## ZrCo2Ge2 [I4/mmm, No. 139], +0.8% biaxial strain in the (110) plane
GGA-PBEsol results
wavenumber of the lowest-lying optical phonon at the Brillouin zone centre (negative if imaginary): 138.9 cm-1

## W2MoSnC4 [P3m1]
HSE results
E_form: 0.60 eV atom⁻¹

## Sn2TaTi3 [P-3m1, No. 164]
PET-MAD-S 1.6 (machine-learned potential) results
wavenumber of the lowest-lying optical phonon at the Brillouin zone centre (negative if imaginary): 106.0 cm-1

## CdSc2O4 [R3m, No. 160], on the lattice of Sc2ZnO4
SCAN results
calculated E_g: 2.87 eV

## GaLa4Mg [P4/mmm, No. 123]
HSE results
remark: doubtful
average DOS within approximately ±0.2 eV of the Fermi level: 1.004 states/eV per atom

## RbF2 [I4/mmm, No. 139], +3% uniaxial strain along [100], other dimensions held
GGA-PBEsol results
wavenumber of the lowest-lying optical phonon at the Brillouin zone centre (negative if imaginary): 76.51 cm-1

## AlCuMo [Imma, No. 74]
GGA-PBEsol results
wavenumber of the lowest-lying optical phonon at the Brillouin zone centre (negative if imaginary): 116.1 cm-1
electron-phonon coupling strength λ: 0.366
mean free path l_e of conduction electrons at room temperature: 4.638 nm

## AlIn3N3Sb [Cm, No. 8]
r²SCAN results
lattice parameter a: 7.640 Å
b: 7.440 Å
length of lattice vector c: 6.117 Å
calculated density: 6.280 g/cm^3
mean NN distance: 2.105 Å
conventional unit-cell parameter β: 125.5 °

## InAgPdNi [Pmmm, No. 47]
GGA-PBEsol results
wavenumber of the lowest-lying optical phonon at the Brillouin zone centre (negative if imaginary): 99.77 cm-1

## Pt8Zr [I4/mmm, No. 139]
HSE results
E_form: -0.61 eV atom⁻¹

## Zn5MgS2Te4 [Cm, No. 8]
r²SCAN results
cell volume per atom: 25.9 Å³ per atom

## B7P2Bi3Sb2 [R3m], at 7.5 GPa
GGA-PBEsol results
cell volume per atom: 15.9 Å³ per atom

## Zr3S2Se4 [P3m1, No. 156]
HISS results
calculated E_g: 1.33 eV

## AuLa2LiO2Te2 [P-4m2, No. 115], +0.75% biaxial strain in the (001) plane
r²SCAN results
ε_zz (z normal to the (001) plane): -0.866 %

## orthorhombic BaSi2, +1.6% biaxial strain in the (010) plane, other dimensions held
GGA-PBEsol results
remark: without LO-TO splitting
top zone-centre optical mode: 481 cm-1
observed: BaSi2 (orthorhombic, Pnma): highest zone-centre phonon = 486 cm⁻¹ (film, Raman microscopy)

## In5As3S3 [Pmm2, No. 25]
r2SCAN+D4 results
electron effective mass: 0.10 m₀

## HfLa2N [Immm, No. 71]
GGA-PBEsol results
cell volume per atom: 24.5 Å³ per atom

## TiYPO [P4/nmm, No. 129], on the lattice of YRuPO
r²SCAN results
mean NN distance: 2.324 Å
average distance from the Ti site to its 4 nearest neighbors: 2.423 Å

## BaSi [Pnma, No. 62]
r²SCAN results
average DOS within approximately ±0.4 eV of the Fermi level: 0.354 states/eV per atom

## CmNi2 [Fd-3m, No. 227]
DFT-LDA results
remark: not the ground state
magnetization M: 2.31 μ_B/atom

## NaCl-type ZnS
r2SCAN-L results
cell volume per atom: 16.4 Å³ per atom
observed: ZnS (P63mc): volume = 19.81 Å³/atom (diffraction)

## Al6Mg2CaC6 [P-31m, No. 162]
r²SCAN results
calculated density: 2.983 g/cm^3
mean NN distance: 2.112 Å
lattice parameter a: 5.894 Å
length of lattice vector c: 5.971 Å
Mg–neighbour distance averaged over the 12 closest atoms: 2.732 Å
Ca–neighbour distance averaged over the 12 closest atoms: 2.745 Å

## VAg2BaS4 [I222, No. 23]
GGA-PBEsol results
incompressibility: 46 GPa

## Pd4La2Mg3Li [C222, No. 21]
PET-MAD-S 1.6 (machine-learned potential) results
E_form: -0.66 eV atom⁻¹

## GaCr [P213, No. 198]
PBEsol+DMFT results
remark: not the ground state
largest screened d-shell local moment in the paramagnetic phase: 1.765 μB
largest instantaneous d-shell magnetic moment: 2.683 μB
effective mass enhancement: 3.401

## TiSi2-type TiGe2, +0.5% biaxial strain in the (001) plane
r²SCAN results
remark: without LO-TO splitting
top zone-centre optical mode: 313 cm-1

## CuO [P42/mmc]
r²SCAN results
lattice parameter a: 2.894 Å
length of lattice vector c: 5.125 Å
calculated density: 6.154 g/cm^3
mean NN distance: 1.933 Å
O–neighbour distance averaged over the 4 closest atoms: 1.933 Å
observed: CuO (C2/c): density = 6.45 g/cm³ (298 K)

## CsO [Cmce, No. 64], +0.75% uniaxial strain along [010]
GAM results
wavenumber of the lowest-lying optical phonon at the Brillouin zone centre (negative if imaginary): 31.26 cm-1
ε_∞ (isotropic average): 3.229
direction-averaged n(0): 1.797

## Fr2SnCl4 [I4/mmm]
GGA-PBEsol results
wavenumber of the lowest-lying optical phonon at the Brillouin zone centre (negative if imaginary): -28.52 cm-1
ε_∞ (isotropic average): 4.071
direction-averaged n(0): 2.018

## Ga5P4As [I-4]
PET-OMat-S (machine-learned potential) results
remark: without LO-TO splitting
top zone-centre optical mode: 368 cm-1

## W3SiGe5 [C2, No. 5]
HSE results
maximum zone-centre phonon frequency ω_max of the modelled cell: 360.2 cm-1
WSi2–WGe2 mixing energy (P6222 endmembers as reference): 14.75 meV/atom

## Sr2ScNbO6 [Fm-3m]
r²SCAN results
static dielectric constant κ: 119.1